Crystal	Symmetry	System	Theory	Remark	Result	experimental value
Y5SbBi4	Immm	-	DFT (LDA)	doubtful: it includes the strain energy of another functional's geometry	E_form -1.05 eV atom⁻¹	-
LuZr4	I4/m	-	DFT-r2SCAN	-	E_form 0.08 eV atom⁻¹	-
PbCd5Se6	C2/m, No. 12	-	DFT-HSE06	-	theoretical E_g^dir 1.445 eV	-
CoAgCu3	R3m	-	TASK	-	theoretical bandgap energy 0.00 eV	-
Li2AgBiBr6	R3, No. 146	-	HSE12s	-	theoretical bandgap energy 3.69 eV	-
Sc2SnS	R-3m, No. 166	-	PET-OMAD-S (machine-learned potential)	-	average volume per atom 20.0 Å^3/atom	-
L12 TiPd3	Pm-3m	+1.5% uniaxial strain along [111]	DFT-HSE06	-	average volume per atom 14.8 Å^3/atom	unstrained TiPd3 (Pm-3m): volume = 13.94 Å³/atom (diffraction)
La2AsTe	P4/mmm, No. 123	-	DFT-r2SCAN	-	electronic DOS in a window of about ±0.2 eV centered on the Fermi energy 0.405 states/eV per atom; average Fermi velocity 6.616 10⁵ m/s	-
La4O	Pm-3m, No. 221	-	optB88-vdW	-	electronic DOS in a window of about ±0.4 eV centered on the Fermi energy 1.157 states/eV per atom	-
delta-AuSn	-	-	WC	-	electronic DOS in a window of about ±0.2 eV centered on the Fermi energy 0.328 states/eV per atom; average Fermi velocity 11.39 10⁵ m/s	-
8H-zinc sulfide	-	-	r²SCAN+D3(BJ)	-	theoretical bandgap energy 2.79 eV	band gap = 3.83 eV (8H)
ordered Sn0.25Si0.75	Cmcm, No. 63	under biaxial strain of -2.25% in the (100) plane	WC	-	electronic DOS in a window of about ±0.2 eV centered on the Fermi energy 0.210 states/eV per atom	-
K2AgAuH6	I4/mmm	-	PET-MAD-S 1.6 (machine-learned potential)	-	E_form -0.15 eV atom⁻¹	-
ordered In0.75Ga0.25Sb0.25As0.75	Amm2, No. 38	+3.6% biaxial strain parallel to (100), zero out-of-plane strain	SevenNet-0 (machine-learned potential)	-	lowest Γ-point phonon frequency excluding acoustic modes (imaginary reported as negative) 48.96 1/cm	-
CaAgMgSi2	I-4m2, No. 119	-	HISS	without LO-TO splitting	highest-frequency Γ mode without LO–TO splitting 477 1/cm	-
Na2LaBiTeS3	Pm, No. 6	-	DFT-PBEsol	-	E_form -1.22 eV atom⁻¹	-
Heusler FeCo2Ge	Fm-3m, No. 225	-	rSCAN	-	net magnetization 1.50 μ_B/atom	net moment = 1.44 μB/atom
CaMn2As2	P-3m1, No. 164	under biaxial strain of +3% in the (0001) plane	r²SCAN+SOC	not the ground state	theoretical bandgap energy 0.00 eV	-
ordered TiSiTe0.5Se0.5	P4mm, No. 99	-	DFT-PBEsol	-	density 5.739 g/cc; average nearest-neighbour interatomic distance 2.603 Å; unit-cell parameter a 3.492 Å; lattice parameter c 8.508 Å; average Ti-site bond length (8 nearest neighbors) 2.675 Å	-
Ta4SnC2P	P-6m2, No. 187	-	DFT-HSE06	-	bulk elastic modulus 218 GPa	-
SrMn2Sb2	P-3m1	-1% biaxial strain in the (0001) plane	DFT-HSE06	not the ground state; doubtful: it relaxed to a cell whose proportions differ from the given one's by over 8%	theoretical bandgap energy 0.00 eV	-
MgLaPtAu	R3m, No. 160	-	vdW-DF-C09	doubtful: it includes the strain energy of another functional's geometry	E_form -0.83 eV atom⁻¹	-
Rh4CuAl5	P-6m2, No. 187	-	DFT-PBEsol	-	electronic DOS in a window of about ±0.2 eV centered on the Fermi energy 0.600 states/eV per atom; G_H 78.17 GPa; E_Hill 203.0 GPa; elastic stiffness c11 241.2 GPa; elastic stiffness c12 90.31 GPa; elastic stiffness c13 143.9 GPa	-
ordered Cs0.5Rb0.5Au	P4/mmm, No. 123	-	PET-OMAD-S (machine-learned potential)	-	G_H 8.50 GPa; E_Hill 21.68 GPa; elastic stiffness c11 24.88 GPa; elastic stiffness c12 11.81 GPa; elastic stiffness c13 12.27 GPa; elastic stiffness c33 22.46 GPa	-
AgCuIn	I4mm, No. 107	under biaxial strain of -1.5% in the (100) plane	PET-MAD-S 1.6 (machine-learned potential)	-	E(ε) − E(0) 0.976 meV per atom; average in-plane stress (tensile positive) -0.517 GPa	-
Ga7P2As3Sb2	R3m, No. 160	-	TASK	-	electron effective mass m* 0.11 m0	-
ZnYGaSn	Pmmm	-	DFT-r2SCAN	-	electronic DOS in a window of about ±0.2 eV centered on the Fermi energy 0.421 states/eV per atom; free-carrier plasma energy averaged over all directions 6.682 eV; direction-averaged ρλ 11.03 10⁻¹⁶ Ω m²	-
ZnSc2SeS3	Cm, No. 8	-	DFT-r2SCAN	-	reciprocal of the direction-averaged inverse hole effective mass 2.465 m0	-
Be2PN3	Cmc2_1, No. 36	-	DFT-PBEsol	-	bulk elastic modulus 226 GPa	-
Ta3CrMo2	P4/mmm	-	DFT-HSE06	-	lowest Γ-point phonon frequency excluding acoustic modes (imaginary reported as negative) 41.67 1/cm	-
RbCrS2	R3m, No. 160	-	DFT-HSE06	-	average volume per atom 21.6 Å^3/atom	-
BaCuSn	P-6m2, No. 187	-	SevenNet-0 (machine-learned potential)	-	lowest Γ-point phonon frequency excluding acoustic modes (imaginary reported as negative) 59.04 1/cm	-